Calculated properties

MoSeS in P-3m1, sheet, 4 layers / HSE06@PBE / computed E_g (direct): 2.216 eV
Al₂Ga₂InP₅ (100) in Imm2, orthorhombic, t_film = 5.9 Å / SCAN / computed E_g (direct): 0.861 eV
NbCuO₃ in C2/m, monoclinic / DFT-HSE06 / computed E_g (direct): 2.353 eV [lab value: NbCuO3 (Pc): band gap = 1.57 eV (powder, diffuse reflectance)]
magnesium metasilicate (100) in C2/m, monoclinic, t_film = 12.3 Å / HSE06@PBE / computed E_g (direct): 6.628 eV [lab value: bulk MgSiO3 (enstatite, Pbca): band gap = 8.8 eV (300 K, normal-incidence specular reflectance)]
Al₃GaSc₂N₆ in C2/m, monoclinic / DFT-PBEsol / computed E_g (direct): 1.679 eV
MgZn3O4 in R3m / DFT-PBE / computed E_g (direct): 1.099 eV [lab value: MgZn3O4 (alloy, P63mc): band gap = 3.83 eV (film, optical absorption)]
GaInSeTe in P3m1, trigonal, 2D sheet, layer count 4 / HSE06@PBE / computed E_g (direct): 0.843 eV
epsilon-gallium selenide, 2D sheet, layer count 2 / PBE+D3(BJ) / computed E_g (direct): 1.537 eV [lab value: bulk GaSe (2H epsilon layered hexagonal, P-6m2): smallest direct gap = 2.02 eV (300 K, optical absorption)]
As2Te3 in C2/m, sheet, 1 layer / HSE06@PBE / computed E_g (direct): 1.228 eV [lab value: bulk As2Te3 (C2/m): band gap = 1.0 eV (298 K)]
AlGa₂As₂Sb (11-20) in P3m1, trigonal, t_film = 8.3 Å / HSE06+D3(BJ) / computed E_g (direct): 1.914 eV
Cu₃AgO₂ in R-3m, rhombohedral / DFT-HSE06 / computed E_g (direct): 1.943 eV
ordered Sn₀.₅Ge₀.₅O₂ (100) in P-42₁m, tetragonal, t_film = 4.7 Å / DFT-PBE / computed E_g (direct): 2.523 eV
LaSi₂NbO₈ (100) in I-4m2, tetragonal, t_film = 10.3 Å / DFT-PBEsol / computed E_g (direct): 2.540 eV
orthorhombic zinc germanium nitride (100), t_film = 8.2 Å / DFT-PBEsol / computed E_g (direct): 1.239 eV [lab value: bulk ZnGeN2 (Pna21): band gap = 3.3 eV (approximate value)]
ordered GaAs₀.₈Sb₀.₂ in Imm2, orthorhombic / PBE0@PBE / computed E_g (direct): 1.309 eV
InGa2N3 in Cmc21, (110) surface, 9.9 Å film / SCAN / computed E_g (direct): 1.401 eV
ordered Zr₀.₅Ti₀.₅O₂ in Pmn2₁, orthorhombic / DFT-r2SCAN / computed E_g (direct): 3.881 eV [lab value: Zr0.5Ti0.5O2 (alloy, Pbcn): band gap = 3.65 eV (diffuse reflectance at room temperature)]
Ga₃P₂As in I-4m2, tetragonal / SCAN / computed E_g (direct): 1.645 eV
ordered Ga₀.₇₅Al₀.₂₅As in P3m1, trigonal / PBE0@PBE / computed E_g (direct): 1.746 eV [lab value: Ga0.75Al0.25As (alloy, F-43m): band gap = 1.81 eV (film, 300 K, direct, reflectivity)]
LiNbO2 in P63/mmc / HSE06@PBE / computed E_g (direct): 2.430 eV
Janus SnSSe in P3m1, sheet, 2 layers / PBE0@PBE / computed E_g (direct): 2.653 eV
NbLaN₂Cl₂ in R3m, rhombohedral / PBE+D3(BJ) / computed E_g (direct): 1.877 eV
α-gallium nitride / PBE0@PBE / computed E_g (direct): 3.596 eV [lab value: band gap = 3.4 eV (hexagonal)]
SnZrS₄ in P2/m, monoclinic, 2D sheet, 1-layer / DFT-HSE06 / computed E_g (direct): 1.837 eV
InBAlAs3 in Imm2 / DFT-HSE06 / computed E_g (direct): 0.949 eV
zinc telluride (110) in F-43m, cubic, t_film = 17.3 Å / PBE0@PBE / computed E_g (direct): 3.203 eV [lab value: bulk ZnTe (F-43m): band gap = 2.26 eV]
β-NaFeO2-type magnesium silicon nitride / PBE+D3 / computed E_g (direct): 4.572 eV [lab value: MgSiN2 (Pna21): smallest direct gap = 6.35 eV (film, optical transmittance)]
GeSi₂N₄ (010) in P2₁/m, monoclinic, t_film = 4.4 Å / DFT (LDA) / computed E_g (direct): 0.711 eV
zinc-blende Si₀.₅Ge₀.₅ (110) in F-43m, cubic, film thickness: 9.9 Å, termination: H / PW91 / computed E_g (direct): 1.193 eV
hexagonal-diamond germanium (10-11) in P6₃/mmc, hexagonal, film thickness: 10.7 Å, termination: H / DFT-PBEsol / computed E_g (direct): 0.612 eV
ferroelectric lithium niobate / HSE06@PBE / computed E_g (direct): 5.501 eV [lab value: smallest direct gap = 4.12 eV (optical absorption)]
anatase hafnia / DFT-PBE / computed E_g (direct): 4.605 eV [lab value: HfO2 (phase not stated): smallest direct gap = 5.9 eV]